DFT results

| Compound | Space group | System | Functional | Remark | top zone-centre optical mode [cm-1] | observed |
|---|---|---|---|---|---|---|
| Na4BaAs2 | R-3m | - | PBEsol | without LO-TO splitting | 214 | - |
| O12Tl6W | R-3 | on the lattice of Sc6WO12 | PBEsol | without LO-TO splitting | 925 | - |
| Be2SeTe | I-42d | +2.25% biaxial strain in the (100) plane, other dimensions held | r²SCAN | without LO-TO splitting | 544 | - |
| super-Cmcm InSb | - | -1.2% uniaxial strain along [001] | r²SCAN | doubtful: it relaxed to a cell whose proportions differ from the given one's by over 8%; without LO-TO splitting | 161 | unstrained InSb (zincblende, F-43m): highest zone-centre phonon = 179.6 cm⁻¹ (300 K, polarized micro-Raman) |
| HfS2Se2Te | P-1 | - | r2SCAN+D3(BJ) | without LO-TO splitting | 301 | - |
| monoclinic AsSi | C2/m | at 3 GPa | PET-OMat-S+D3(BJ) (machine-learned potential) | without LO-TO splitting | 517 | - |
| ZrPtNi4 | F-43m | at 5 GPa | r²SCAN | without LO-TO splitting | 393 | - |
| OSe3Te | P1 | -1% biaxial strain in the (010) plane | HSE06 | without LO-TO splitting | 740 | - |
| LiBaTlSb2 | I-4m2 | - | MACE-MPA-0 (machine-learned potential) | without LO-TO splitting | 199 | - |
| CuRh3 | I4/mmm | - | HISS | without LO-TO splitting | 256 | - |
| KNbS3 | R-3 | - | r²SCAN | without LO-TO splitting | 403 | - |
| AgBa2FeO6 | Fm-3m | - | HSE06 | not the ground state; without LO-TO splitting | 443 | - |